{"compound": "PbGe", "space_group": "P63mc", "method": "MACE-MPA-0 (machine-learned potential)", "V/N [Å^3/atom]": 31.9}
{"compound": "Cd6S3SeTe2", "space_group": "P3m1, #156", "system": "+1% biaxial strain in the (11-20) plane", "method": "PBEsol", "V/N [Å^3/atom]": 28.1}
{"compound": "TaNb2N3", "space_group": "P2_1/m, #11", "system": "+2% uniaxial strain along [001]", "method": "PBEsol", "V/N [Å^3/atom]": 10.6}
{"compound": "ZrWSe3Te", "space_group": "P3m1, #156", "method": "LDA", "V/N [Å^3/atom]": 22.1}
{"compound": "K2SeBr6", "space_group": "Fm-3m, #225", "system": "+1.5% biaxial strain in the (001) plane", "method": "PBEsol", "V/N [Å^3/atom]": 31.2, "lab value": "unstrained K2SeBr6 (Fm-3m): volume = 30.91 Å³/atom (diffraction)"}
{"compound": "WC-type NbN", "space_group": "P-6m2, #187", "method": "LDA", "V/N [Å^3/atom]": 10.4, "lab value": "volume = 10.44 Å³/atom (diffraction)"}
{"compound": "Co", "space_group": "Fm-3m, #225", "method": "PBE", "V/N [Å^3/atom]": 10.9, "lab value": "volume = 11.13 Å³/atom (291 K, diffraction)"}
{"compound": "BaMgHfTiO6", "space_group": "F-43m", "method": "MACE-MPA-0+D3(BJ) (machine-learned potential)", "V/N [Å^3/atom]": 12.9}
{"compound": "Rb6BiAs", "space_group": "P4/mmm, #123", "system": "at 4.5 GPa", "method": "PBE+D3", "V/N [Å^3/atom]": 33.3}
{"compound": "Ca6SnSiN2", "space_group": "Fm-3m, #225", "method": "MACE-MPA-0 (machine-learned potential)", "V/N [Å^3/atom]": 24.2}
{"compound": "Mo2Rh3", "space_group": "P-3m1", "system": "at 5 GPa", "method": "CHGNet 0.3.0 (machine-learned potential)", "V/N [Å^3/atom]": 14.7}
{"compound": "FeCo2", "space_group": "P-6m2, #187", "system": "+1.2% biaxial strain in the (0001) plane", "method": "PBEsol", "V/N [Å^3/atom]": 10.6}